Calculated properties

We ran r2SCAN+U on monoclinic PrVO3 (P21/c) and found that its cell volume per atom is 12.0 Å^3/atom. Experimentally, PrVO3 (Pm-3m) has a volume of 11.77 Å³/atom (diffraction). We ran hybrid DFT (HSE06) on orthorhombic Ba2SnS3F2 (Pnma) and found that its computed direct band gap is 3.46 eV. When trigonal Ba8Ta7O24 (P3m1) is calculated with DFT (r2SCAN), the E_form is -3.22 eV/atom. When the (10-2) facet of monoclinic SbAs3Te6 (P21/m) is calculated with r2SCAN+rVV10, the valence band maximum below the vacuum level is 4.82 eV. When cubic HfZr3N4 (Pm-3m) is calculated with Meep, on r2SCAN, the wire-grid polarisation extinction ratio for 365 nm light is 0.0 dB and the TM transmittance of the wire-grid polarizer at 365 nm is 39 %. When rhombohedral K4ZnP2 (R-3m) is calculated with HSE06+D3, the computed VBM–CBM gap is 1.78 eV. We ran Meep, on r2SCAN on orthorhombic Gd2Au3In5 (Cmc21) and found that its photomask dense-line image contrast is 93.4 % and its best focus (BF) difference between two pitches on the photomask is 12.9 nm. When hexagonal tantalum digermanide (TaGe2) (P6222) is calculated with Eliashberg theory (on r2SCAN's linear response, with PBEsol's spin-orbit correction), the r2SCAN superconducting coherence length in the clean limit, including any spin-orbit correction is 162 nm, the product λ⟨ω²⟩ of EPC constant and mean square phonon frequency in r2SCAN, with any SOC correction is 193 meV² and the Allen-Dynes logarithmic average frequency ω_ln (r2SCAN, any SOC correction included) is 16.2 meV. When tetragonal Nb3Ga2 (P4/mbm) is calculated with DFT (r2SCAN), the electrical resistivity due to phonon scattering at 300 K in the direction of highest conductivity, calculated with r²SCAN is 12.10 μΩ-cm, the resistivity ratio of the least conductive to the most conductive direction at the r2SCAN level is 2.15, the r2SCAN electron-phonon resistivity at 77 K in the Ziman approximation is 2.55 μΩ-cm, the phonon-limited (1/ρ)(dρ/dT) at T = 300 K from r2SCAN is 0.371 % per K, the electron momentum relaxation time at 300 K (Drude model) is 18.8 fs and the unscreened plasma frequency ω_p from the r²SCAN functional is 3.72 eV. We ran DFT (r2SCAN) on the (001) facet of orthorhombic V3B4 (Immm) and found that its vacuum work function is 3.93 eV. We ran PBEsol with the coupling to phonons, with spin-orbit coupling on tetragonal LaAuTl2 (I4/mmm) and found that its Sommerfeld constant γ calculated with spin-orbit interaction is 16.18 mJ/(mol K²). We ran r2SCAN, for the best-conducting or the mean polarisation on Heusler Ni2MnGe (Fm-3m) (remark: above a zero of ε1 at 1.65 eV that is too damped to count) and found that its lowest plasmon energy for the electric field along the most conductive direction or averaged over directions is 16.29 eV. We ran DFT (r2SCAN) on LaMg4Zn2 (Cmmm) and found that its mean imaginary relative permittivity ε″ due to interband transitions in the 800–2500 nm range is 39.7, its ⟨σ_abs⟩/V over the 700–1350 nm band for a small sphere in H₂O is 4.5 μm² per μm³ and its ⟨σ_abs⟩/V over the 400–700 nm band for a small sphere in H₂O is 15.9 μm² per μm³. We ran DFT (r2SCAN) on rhombohedral Bi4Ru6O19 (R3) (no spin) and found that its ρ_calc is 8.01 g/cm³, its E_coh is 4.61 eV/atom and its density of states at the Fermi energy is 0.387 per eV per atom. When triclinic ZnNi9O10 (P-1) is calculated with Boltzmann equation in the hybrid HSE06 (remark: without scattering by spins), the ratio of κ_L along the most conductive direction to that along the least conductive at 300 K (Boltzmann transport, HSE06) is 1.14, the LTC in the most thermally resistive direction at 300 K from the phonon Boltzmann equation at the HSE06 level is 18.70 W m⁻¹ K⁻¹ and the orientation-averaged phonon thermal conductivity at 300 K calculated with the HSE06 hybrid functional is 20.1 W m⁻¹ K⁻¹. We ran HSE06+D3 on rhombohedral Sn2Te3 (R-3m) and found that its ρ_calc is 7.00 g/cm³ and its decomposition energy (negative if stable) is 5 meV/atom.